DFT results

## LuPdSn (P-62m)
DFT (r2SCAN) results
ΔEf: -0.92 eV atom⁻¹

## Y2Zn17 (R-3m)
DFT (PBEsol) results
cell volume per atom: 15.2 Å³/atom
observed: volume 16.07 Å³/atom (diffraction)

## Ti3Ta2C4 (P-3m1)
DFT (r2SCAN) results
crystal density: 8.98 g cm⁻³
decomposition energy (negative if stable): 10 meV per atom
cohesive energy per atom: 7.62 eV atom⁻¹
density of states at the Fermi energy: 0.19 per eV per atom

## CoAl3O6 (R3)
DFT (r2SCAN) results
cell volume per atom: 8.5 Å³/atom

## La2ZnO4 (P42/ncm), temperature: 300, grain: 20
Boltzmann equation in the hybrid HSE06 results
average phonon broadening relative to mode frequency at 300 K from the BTE with the HSE06 hybrid functional: 24.09 %

## Ca2Cu2HfS5 (C2/m)
TASK results
theoretical energy difference ΔEg between the smallest direct and fundamental band gaps in TASK: 0.22 eV

## YCuSb2(113) surface (P4/nmm)
DFT (PBEsol) results
work function: 4.25 eV

## TiNbAlC (P63mc)
DFT (r2SCAN) results
ΔEf: -0.72 eV atom⁻¹

## CaPdIn (P-62m), spin-orbit: if heavy
r2SCAN with the coupling to phonons results
Sommerfeld constant from r2SCAN with any spin-orbit coupling correction included: 6.09 mJ/(mol K²)

## Fe8Si (I4/mmm), (101) surface
DFT (r2SCAN) results
surface energy γ: 2.35 J m-2

## NaBaSbS3 (P21/c)
Boltzmann equation in r2SCAN results
r2SCAN BTE coherent share of κ_lat at 300 K: 14.87 %
max/min LTC anisotropy at 300 K (DFT-r2SCAN + BTE): 1.28
minimum principal component of κph(300 K) from the BTE at the r²SCAN level: 0.91 W m⁻¹ K⁻¹
average phonon broadening relative to mode frequency at 300 K from the BTE with the r2SCAN functional: 4.24 %
r2SCAN direction-averaged lattice thermal conductivity κL at 300 K: 1.01 W m⁻¹ K⁻¹

## Pd12Te (R-3), (10-11) surface
DFT (PBEsol) results
surface energy γ: 1.68 J m-2